With PET-OMat-S (machine-learned potential), we obtain for the (010) surface of Ce2Ni2Sn in Immm (11.5 Å film) a surface energy σ of 1.03 J m-2.

Calculations on KPbF₂Br in Cmcm with DFT-PBEsol yield a calculated energy gap of 4.01 eV.

With DFT-PBEsol, we obtain for Zr₃VMo₂Ge₄ in Amm2 an incompressibility of 170 GPa.

With HSEsol, we obtain for the point defect I_Te (site 3 of 3) in silicon monotelluride in P3̄m1 (site fraction 1/24) a N(E) within ~0.4 eV of EF of 0.133 states/eV per atom.

Calculations on the (100) surface plane of InAl₂As₃ in Pmn2₁ (film thickness 12.3 Å) with DFT-HSE06 yield an ionisation energy of 5.64 eV.

Calculations on the (101̄1) surface plane of Ba₂Sr₇ in P3̄m1 (film thickness 10.5 Å) with r²SCAN+D3(BJ)+SOC yield a N(E) within ~0.2 eV of EF of 1.536 states/eV per atom.

Calculations on Hg₂ZnCd₇S₄Se₆ in Cm with PET-OMAD-S (machine-learned potential) yield an incompressibility of 55 GPa.

With r²SCAN+D3(BJ)+SOC, we obtain for the (001) surface plane of ZrTa₈Nb₂ in C2/m (film thickness 7.1 Å) (remark: doubtful: it includes the strain energy of another functional's geometry) a surface energy σ of 3.16 J m-2.

Calculations on the point defect Ta_Zr in ZrSiC₂ in P3m1 (site fraction 1/9) with DFT-r2SCAN (remark: doubtful) yield a substitution energy of 0.57 eV.

With PBEsol+DMFT, we obtain for MnAl in Pm-3m a max. long-lived d moment (PM state) of 2.469 μ_B and a largest unscreened (instantaneous) d-shell local moment of 2.903 μ_B.

With DFT-HSE06, we obtain for the (110) surface plane of Ba₄Mg₃Ag in P4/mmm (film thickness 14.8 Å) a workfunction of 2.50 eV.

Calculations on the point defect Sr_Ba in MgZn2-type BaMg₂ (site fraction 1/12) with DFT-r2SCAN yield an a of 6.639 angstrom, a c-axis lattice parameter of 10.55 angstrom, an average of the 16 shortest interatomic distances from the doping site of 3.882 angstrom and a relative change in mean atomic volume of -0.602 %.

Calculations on the point defect As_O in pyrite-type ruthenia (site fraction 1/16) with HSE03 yield a N(E) within ~0.4 eV of EF of 0.342 states/eV per atom.

With rev-vdW-DF2, we obtain for a neutral Ge vacancy (site 1 of 2) in La8Ge5Bi in I-4 (28-atom cell, from the pure elements) (remark: doubtful: it includes the strain energy of another functional's geometry) a defect formation enthalpy ΔHf of 2.97 eV.

Calculations on CuZnBi in Cmcm with DFT-r2SCAN yield a N(E) within ~0.2 eV of EF of 0.260 states/eV per atom.

With DFT-HSE06, we obtain for MgYSn₂ in I4̄2m a N(E) within ~0.4 eV of EF of 0.211 states/eV per atom.

With DFT-HSE06, we obtain for the (100) surface plane of Pd₄Au₃Sn in I4/mmm (film thickness 4.2 Å) a calculated energy gap of 0.00 eV.

Calculations on ScMn₂Al₅ in I4/mmm with DFT-PBEsol yield a calculated energy gap of 0.00 eV.

Calculations on the (101̄0) surface plane of HgBi₂ in P3̄m1 (film thickness 15.6 Å) with HISS+SOC yield a workfunction of 4.15 eV.

With DFT-PBEsol, we obtain for the point defect Ti_V in VTa₄NbC₆ in P3m1 (site fraction 1/4) a substitution energy of -1.17 eV.

With HSE12, we obtain for the (100) surface of MgZnO2 in Pmma (14.8 Å film) a calculated lowest direct bandgap of 4.597 eV. When MgZnO2 (alloy, P63mc) is measured, the band gap is 4.5 eV (film).

Calculations on the (001) surface plane of BaPdGe in P2₁3 (film thickness 13.5 Å) with HISS (remark: doubtful: it includes the strain energy of another functional's geometry) yield a surface energy σ of 0.89 J m-2.

With DFT-PBEsol, we obtain for a neutral Al-on-B antisite (3-fold site) in Mn3AlB4 in Pmmm (32-atom cell, from the pure elements) a defect formation enthalpy ΔHf of 4.38 eV.

With DFT-r2SCAN, we obtain for diiridium trisulfide in Pbcn a mean atomic volume of 15.8 Å³/atom.